Simulation summary

LiSrN (P42/mmc); DFT-r2SCAN; formation energy from the elements: -0.65 eV atom⁻¹
rhombohedral molybdenum disulfide; B1WC; calculated smallest valence-to-conduction band gap at the same k-point: 2.474 eV
SrLa₂CSn (No. 123); DFT-HSE06; calculated bandgap energy: 0.00 eV
PbSn4SeTe4 (I4mm); optB88-vdW; formation energy from the elements: -0.36 eV atom⁻¹
K2TeI6 (Fm-3m); DFT (LDA) (remark: doubtful: it includes the strain energy of another functional's geometry); formation energy from the elements: -1.03 eV atom⁻¹
CsAuMgTe₂ (No. 67), (010) biaxial strain, ε = +1.5%; DFT-HSE06; longest center-to-vertex distance in the Te coordination polyhedron: 2.836 Å; out-of-plane strain ε⊥ for the (010) orientation: -1.152 %
Al4NAs3 (Amm2), +3% biaxial strain in the (010) plane; PET-OMAD-S (machine-learned potential); lowest zone-centre optic mode frequency (negative when imaginary): -121.8 cm^-1
AgCu2SbTe4 (I-42m), -0.75% biaxial strain in the (110) plane; vdW-DF-cx; average DOS within approximately ±0.2 eV of the Fermi level: 0.229 states/eV per atom
SrRu₂O₆ (No. 162), (10-10) biaxial strain, ε = -0.8%; DFT-r2SCAN (remark: without LO-TO splitting); maximum zone-center phonon frequency (no LO-TO splitting): 672 cm^-1; vs experiment: unstrained SrRu2O6 (layered hexagonal, Ru honeycomb, P-31m): highest zone-centre phonon = 632.5 cm⁻¹ (powder, 300 K, polarized Raman)
Rb₂Sc₂F₄Br₃Cl (No. 107), -4.5% equibiaxial strain in (001), other strain components zero; DFT (LDA); strain energy per atom: 53.44 meV per atom; average in-plane stress (σxx + σyy)/2 (tensile > 0): -9.172 GPa
Ta₂PtPd (No. 65), (001) biaxial strain, ε = +1.5%; DFT-PBEsol; V/N: 16.2 Å³/atom
Ga₄BAs₅ (No. 119); GFN1-xTB (tight binding); VRH shear modulus G: 34.32 GPa; Hill-averaged Young's modulus: 88.51 GPa; elastic stiffness coefficient c11: 121.2 GPa; elastic stiffness coefficient c12: 35.66 GPa; elastic stiffness coefficient c13: 51.11 GPa; elastic stiffness coefficient c33: 112.7 GPa